Computed values

formula & space group & case & method & remark & result & expt. \\
\hline
body-centered cubic Nb & - & under 2 GPa pressure & GGA-PBE & - & volume 18 Å³ per atom & Nb (Im-3m) at ambient pressure: volume = 17.98 Å³/atom (diffraction) \\
CoIrPt$_{2}$Si$_{8}$ & #160 & - & PET-OMat-S (machine-learned potential) & - & C44 22.33 GPa & - \\
YSc4GaN6 & Cm & - & PET-OMat-S (machine-learned potential) & without LO-TO splitting & ω$_{max}$(Γ) 603 cm-1 & - \\
BO$_{4}$Sb & #181 & - & GGA-PBE & - & mass density 3.650 g cm⁻³; mean distance to the closest neighbouring atom 1.545 Å; unit-cell parameter a 5.172 Å; lattice constant c 11.58 Å; minimum nearest-neighbour distance for B 1.479 Å & - \\
FeMnNi$_{9}$Pt & #99 & - & r²SCAN & - & electronic DOS in a window of about ±0.4 eV centered on the Fermi energy 0.826 states/eV per atom; degree of spin polarisation around E$_{F}$ -60.21 %; highest spin magnetic moment among all atomic sites 3.695 μ_B & - \\
ordered NiP$_{0.5}$As$_{0.5}$ & #38 & ordering with Amm2 symmetry, 61% of pairs unlike & GGA-PBEsol & - & mass density 7.120 g cm⁻³; mean distance to the closest neighbouring atom 2.358 Å; unit-cell parameter a 4.907 Å; b-axis length 3.500 Å; lattice constant c 18.19 Å & - \\
BeLaOSb & #129 & - & LDA & - & effective mass of electrons 0.40 mₑ & - \\
MnZnSe2 & P3m1 & - & GGA-PBEsol & - & volume 24 Å³ per atom & - \\